DFT (PBEsol) predicts that Zn substituting for Na in TlNaF2 (space group R-3m) (1 in 7) (remark: doubtful) has a substitution energy of 2.01 eV.

DFT (PBE) predicts that the (112̄0) facet of ordered Hf₀.₂₅Zr₀.₂₅Ti₀.₅N (space group R3̄m, rhombohedral) (7.8 Å film) has a work function of 3.08 eV.

DFT (PBEsol) gives the (110) facet of CuSn₄ (space group Ccce, orthorhombic) (8.3 Å film) a density of states within about 0.2 eV of the Fermi level of 0.401 states/eV per atom.

DFT (r2SCAN) predicts that a V(N)⁰ center in Nb₃CN₂ (space group P6̄m2, hexagonal) (24-atom cell, from the pure elements) has a formation energy of 4.13 eV.

EAM (force field) predicts that Fe₃Mo (space group Fm3̄m, cubic) has a volume of 12.5 Å³ per atom.

PET-OMat-S (machine-learned potential) gives a Sb(Si) center in α-cristobalite silicon dioxide (1 in 8) a substitution energy of 5.99 eV.

vdW-DF2 gives the (112̄0) facet of K₂HCl (space group R3̄m, rhombohedral) (8.6 Å film) an electron affinity of 0.76 eV.

DFT (PBE) predicts that the (112̄0) facet of ordered Cd₀.₂₅Zn₀.₇₅S₀.₅Se₀.₅ (space group P3m1, trigonal) (10.0 Å film) has a mean distance to the nearest neighbour of 2.398 Å, a distance between the film's outermost nuclei of 9.107 Å and a shortest distance between two atoms of 2.268 Å.

MACE-MPA-0+D3(BJ) (machine-learned potential) predicts that AlIn₂Ga₃N₆ (space group Cm, monoclinic) has a shear modulus (Hill average) of 83.50 GPa, a Young's modulus (Hill average) of 212.4 GPa, a highest zone-centre vibration of the computed cell of 706.1 cm⁻¹, an energy of mixing from AlIn5N6 and AlGa5N6 in the P31m structure of 34.76 meV/atom, a Poisson's ratio (Hill average) of 0.272 and a Vickers hardness (empirical estimate) of 12.61 GPa.

GFN1-xTB (tight binding) gives AlGa3P2As2 (space group Cm) a volume of 22.7 Å³ per atom.

DFT (PBEsol) predicts that the (112̄0) facet of rhombohedral germanium monotelluride (6.2 Å film) has a mean distance to the nearest neighbour of 2.672 Å, a distance between the film's outermost nuclei of 4.038 Å and a shortest distance between two atoms of 2.565 Å.

DFT (PBE) predicts that a 2D sheet of ordered W₀.₅Mo₀.₅Te₀.₅S₁.₅ (remark: doubtful) has an ionization energy of 4.92 eV.

DFT (PBE) gives a V(Cd)⁰ center (next to 1 Ag, 1 Au and 6 Li) in Li₂AuAgCd₄ (space group R3m, rhombohedral) (32-atom cell, from the pure elements) a formation energy of 0.67 eV.

PW91 predicts that potassium aluminum tetrafluoride (KAlF₄) (space group I4̄m2, tetragonal) has a calculated band gap of 6.40 eV.

As measured, PtAl2 (Fm-3m) has a formation enthalpy of -252 kJ/mol (quoted from the de Boer and Pretorius compilations). optB86b-vdW predicts that CaF2-type platinum dialuminide (remark: doubtful: it includes the strain energy of another functional's geometry) has a formation energy of -0.88 eV per atom.

DFT (r2SCAN) gives a film with its surfaces parallel to the (001) planes of magnesia (MgO) (about 8 Å thick, with Ni for the outermost Mg) a largest spin moment on one atom of 1.685 μB.

DFT (PBE) predicts that a Sb(Ge) center (site 2 of 4) in Si₂GeN₄ (space group P1, triclinic) (1 in 4) has a net spin moment of the cell of 1 μB and a largest spin moment on one atom of 0.215 μB.

DFT (PBEsol) gives Mg₄Sb₂O (space group I4/mmm, tetragonal) a lattice constant a of 4.314 Å, a lattice constant c of 14.37 Å, a density of 4.429 g/cm³, a mean distance to the nearest neighbour of 2.383 Å and a shortest distance between two atoms of 2.157 Å.

MACE-MPA-0 (machine-learned potential) predicts that MgHg₂S₂Se (space group P3m1, trigonal) has a formation energy of -0.53 eV per atom.

DFT (PBE) gives the (100) facet of ordered Hf₀.₅Zr₀.₅As₂ (space group Pmn2₁, orthorhombic) (5.5 Å film) (remark: doubtful: it includes the strain energy of another functional's geometry) a surface energy of 1.16 J/m².

AM05 gives BaCuO₃ (space group P6₃/mmc, hexagonal) a density of states within about 0.4 eV of the Fermi level of 0.773 states/eV per atom and a largest spin moment on one atom of 0.000 μB.

hybrid DFT (HSE06) gives TiSi₃C₄ (space group P3m1, trigonal) a calculated smallest direct gap of 1.949 eV.

SevenNet-0 (machine-learned potential) predicts that Ga₂AlAsSb₂ (space group I4̄m2, tetragonal) has a formation energy of 0.03 eV per atom.

As measured, NbN (phase not stated) has a work function of 3.92 eV. DFT (LDA) predicts that the (112̄0) facet of WC-type niobium mononitride (10.2 Å film) has a work function of 4.31 eV.